First-principles data

According to rev-vdW-DF2, Cu4Pd4Pt in I4/mmm has a calculated band gap of 0.00 eV.

At the DFT (LDA) level, the Ag3In(100) surface in I4/mmm (d_slab = 6.2 Å) shows a calculated band gap of 0.00 eV.

At the vdW-DF-C09 level, the ordered Mg0.75Zn0.25O(100) surface in Imm2 (d_slab = 3.5 Å) shows a calculated band gap of 2.57 eV.

According to vdW-DF3-opt1, Al4MoPt2Ti in Pmm2 has a calculated band gap of 0.00 eV.

According to DFT (LDA), CsK2Pd2RbTe4 in C2 has a calculated band gap of 0.55 eV.

At the hybrid DFT (HSE06) level, the (100) surface of InRhO3 in Pnma (8.1 Å film) shows a calculated band gap of 1.74 eV.

At the HISS level, the Ga2SnSrZn(100) surface in Imm2 (d_slab = 6.7 Å) shows a calculated band gap of 0.00 eV.

At the hybrid DFT (HSE06) level, the InMg2N(11-20) surface in R-3m (d_slab = 4.8 Å) shows a calculated band gap of 0.00 eV.

According to hybrid DFT (HSE06), the (110) surface of La5Ag4Sn in P4/mmm (10.5 Å film) has a calculated band gap of 0.00 eV.

At the DFT (LDA) level, the hafnium dioxide(100) surface in Pbcn (d_slab = 9.8 Å) shows a calculated band gap of 4.01 eV. Experimentally, bulk HfO2 (phase not stated) has a band gap of 5.6 eV.

According to rev-vdW-DF2, the Ge2SrZn2(100) surface in P4/nmm (d_slab = 8.7 Å) has a calculated band gap of 0.00 eV. Measurements on bulk Ge2SrZn2 (I4/mmm) find a band gap of 0 eV (metallic, no gap).

At the hybrid DFT (HSE06) level, LaPd2RhSn3Y2 in Amm2 shows a calculated band gap of 0.00 eV.

According to hybrid DFT (HSE06), BaMg3La2 in P4/mmm has a calculated band gap of 0.00 eV.

At the HISS level, the (101) surface of Nb2Pt in I4/mcm (10.0 Å film) shows a calculated band gap of 0.00 eV. In the lab, bulk Nb2Pt (P42/mnm) shows a band gap of 0 eV (a metal, no gap).

According to vdW-DF3-opt1, AgCuLi2O4Sr2 in C2 has a calculated band gap of 1.84 eV.

According to PBEsol+DMFT, S4SnV in P21/c has a calculated band gap of 0.00 eV.

At the DFT-PBEsol level, the (001) surface of Ti2TaGe6 in C222 (20.2 Å film) shows a calculated band gap of 0.00 eV.

At the DFT (r2SCAN) level, the (100) surface of V5Ru2 in C2/m (4.6 Å film) shows a calculated band gap of 0.00 eV.

At the HSE06+D3 level, a sheet of Bi5SbSe2Te7 in Cm (1 layer) shows a calculated band gap of 1.16 eV.

At the AM05 level, a (001)-oriented film of AuInLa (≈12-Å-thick layer with the outermost La substituted by Sr, indices in the ordered crystal's lattice basis) shows a calculated band gap of 0.00 eV.

According to DFT (LDA), Br3K2Tl in Immm has a calculated band gap of 3.49 eV.

According to DFT (r2SCAN), the (10-10) surface of Au6GeBi2 in P-3m1 (10.1 Å film) has a calculated band gap of 0.00 eV.

According to DFT (r2SCAN), Ba3Cu2Si4 in C2/m has a calculated band gap of 0.00 eV.

According to DFT (LDA), the (100) surface of WMo in P4/nmm (11.1 Å film) has a calculated band gap of 0.00 eV.

According to SCAN+rVV10, a nanosheet of F8MgSb2 in C2/m (2 monolayers) has a calculated band gap of 5.42 eV.

At the hybrid DFT (HSE06) level, GaTi3Zn2 in Cmmm shows a calculated band gap of 0.00 eV.

According to HISS, the (010) surface of SrYCuS3 in P21/m (5.8 Å film) has a calculated band gap of 2.48 eV.

According to DFT-PBEsol, the CGeSi(010) surface in Cm (d_slab = 6.6 Å) has a calculated band gap of 0.00 eV.

According to vdW-DF-cx, Cr2Pt4Rh3 in C2/m (remark: not the ground state) has a calculated band gap of 0.00 eV.

At the TPSS level, ordered Ga0.6Al0.4P in Imm2 shows a calculated band gap of 1.68 eV.

At the r2SCAN+D3(BJ) level, the NbO4Zr(001) surface in C2/m (d_slab = 6.4 Å) (remark: doubtful: a missing or small moment may come from starting with too little spin, or none) shows a calculated band gap of 0.00 eV.

At the DFT (r2SCAN) level, the As2MgSn2(11-20) surface in R-3m (d_slab = 6.1 Å) shows a calculated band gap of 0.64 eV.